Computed values

Task: estimate the PBEsol result for an Al atom occupying a Ge lattice site (AlGe) in a sheet of GeSe (12.5% Al) (remark: doubtful).
Answer: net spin moment of the cell 0.108 μB and largest spin moment on one atom 0.014 μB

Q: What does MS2 give for PbSbAsO6 in P312 (remark: doubtful: it includes the strain energy of another functional's geometry)?
A: The formation energy is -1.4 eV/atom.

Task: estimate the PBE result for a neutral vacancy on the N sublattice (VN) (next to 1 Al and 3 B) in AlBN2 in R3m (28-atom cell, from the pure elements).
Answer: formation energy 3.9 eV

Task: estimate the PET-MAD-S 1.6 (machine-learned potential) result for a Ge atom occupying a Si lattice site (GeSi) (site 3 of 3) in PbSiC2 in P3m1 (1 in 12).
Answer: substitution energy 0.8 eV

Q: What does r2SCAN give for the (001) facet of MoPt2-type VPt2 (12.6 Å film) (remark: doubtful: it includes the strain energy of another functional's geometry)?
A: The surface energy is 2.5 J/m2.

Task: estimate the HSE06 result for a (11-20) thin film of NaCrSe2 (about 8 Å thick (on the ordered crystal's own axes)).
Answer: ionization potential 5.1 eV

Task: estimate the PBE result for the (110) facet of L10 NiFe (8.9 Å film).
Answer: surface energy 2.4 J/m2

Experimentally, InN (P63mc) has an electron affinity of 5.8 eV (approximate value).
Q: What does PBEsol give for the (10-10) surface of wurtzite InN in P63mc (9.2 Å film)?
A: The electron affinity is 4.9 eV.

Task: estimate the HSE06@PBE result for a sheet of In2SeS in R3m (1 layer).
Answer: calculated band gap 2.5 eV

Task: estimate the PBEsol result for the (101) facet of Th3Ge2 in P4/mbm (7.3 Å film).
Answer: surface energy 1.6 J/m2

Q: What does PBE+D3(BJ) give for a neutral Se-on-S antisite in In3GaSe3S in P3m1 (32-atom cell, from the pure elements)?
A: The formation energy is 0.2 eV.

Task: estimate the optB88-vdW result for a 2D slab of BN in Fmm2 (1 layer) (remark: doubtful: it includes the strain energy of another functional's geometry).
Answer: formation energy -1.5 eV/atom

Task: estimate the r2SCAN result for a Pd atom occupying a Co lattice site (PdCo) in C15 TiCo2 in Fd-3m (1 in 16).
Answer: substitution energy 0.2 eV

Task: estimate the PBE0@PBE result for the (100) facet of tetragonal ZrO2 (9.1 Å film).
Answer: ionization potential 6.6 eV

Q: What does SevenNet-l3i5 (machine-learned potential) give for Fe2Te3S in Pm?
A: The transverse speed of sound in a polycrystal is 2.199 km/s and the elastic Debye temperature is 271.8 K.

Task: estimate the PBEsol result for a neutral Sc vacancy in ScInO3 in R-3 (40-atom cell).
Answer: calculated widest gap near the Fermi level 3.019 eV and calculated gap between filled and empty levels 0.000 eV

Q: What does r2SCAN give for an As atom occupying a Se lattice site (AsSe) (site 4 of 10) in Cd8Zn3HgS2Se10 in P1 (1 in 10) (remark: doubtful)?
A: The net spin moment of the cell is 0.227 μB and the largest spin moment on one atom is 0.053 μB.

Q: What does PBEsol give for the (11-20) facet of ZnSiN2 in P3m1 (6.1 Å film)?
A: The surface energy is 1.2 J/m2.

When AlAs (F-43m) is measured, the ionisation energy is 6 eV.
Task: estimate the HSE06@PBE result for the (10-10) facet of wurtzite AlAs (14.0 Å film).
Answer: ionization potential 5.7 eV

Q: What does r2SCAN+rVV10 give for a neutral vacancy on the C sublattice (VC) (site 1 of 2) in 4H-SiC (32-atom cell, C-rich) (remark: doubtful: it includes the strain energy of another functional's geometry)?
A: The formation energy is 4.9 eV.

Q: What does r2SCAN give for a neutral vacancy on the O sublattice (VO) (site 2 of 2) in GaAlO3 in R32 (40-atom cell, from the pure elements)?
A: The formation energy is 6.7 eV.

Q: What does PBE give for the (100) facet of TiTa2Nb2N5 in C2/m (6.9 Å film) (remark: doubtful: it includes the strain energy of another functional's geometry)?
A: The surface energy is 1.8 J/m2.

Q: What does r2SCAN+D3(BJ) give for TaNbW2Se3S5 in Pm?
A: The density is 7.300 g/cm³, the mean distance to the nearest neighbour is 2.460 Å, the lattice constant a is 5.711 Å, the lattice constant b is 3.295 Å, the lattice constant c is 12.55 Å and the β of the conventional cell is 90.32 °.

Q: What does HSE06 give for a 2D slab of Ge2SSe?
A: The calculated widest gap near the Fermi level is 1.554 eV and the calculated gap between filled and empty levels is 1.554 eV.

Task: estimate the PBE+D3(BJ) result for a sheet of InGaS2 in R3m (2 layers).
Answer: mean distance to the nearest neighbour 2.443 Å, height between the outermost atoms 12.83 Å and mean spacing of the layers 7.894 Å

Task: estimate the WC result for a neutral vacancy on the Al sublattice (VAl) (next to 3 As and 1 Sb) in Al3As2Sb in P3m1 (54-atom cell, from the pure elements) (remark: doubtful: it includes the strain energy of another functional's geometry).
Answer: formation energy 3.0 eV

In experiments on TaS2 (P-3m1), the work function is 5.2 eV.
Task: estimate the rev-vdW-DF2 result for a 2D slab of 1T-TaS2 (1 layer).
Answer: work function 5.3 eV

Task: estimate the PBEsol result for a neutral Si vacancy in SnSiO4 in Cmmm (under +2% of biaxial strain in the (001) plane ({001} on the underlying tetragonal axes), 24-atom cell).
Answer: mean outward shift of the defect site's first shell of neighbours 0.221 Å and largest shift of a host atom 0.368 Å

Q: What does PBE give for Ni2InBi in Pmn21?
A: The density of states within about 0.2 eV of the Fermi level is 0.674 states/eV per atom.

Task: estimate the PBE result for a Ta atom occupying a vanadium lattice site (Ta_V) in full-Heusler VCo2Sn (1 in 8).
Answer: lattice constant a 6.039 Å, mean distance from the doped site to its 8 nearest neighbours 2.610 Å and change in volume per atom 1.144 %

In the lab, Sm3InN (Pm-3m) shows a volume of 23.64 Å³/atom (diffraction).
Task: estimate the PET-OMat-S (machine-learned potential) result for antiperovskite Sm3InN.
Answer: volume 24 Å³/atom

Q: What does r2SCAN give for the (10-10) facet of HfNb2Zr3C3N3 in P31m (14.3 Å film)?
A: The work function is 3.6 eV.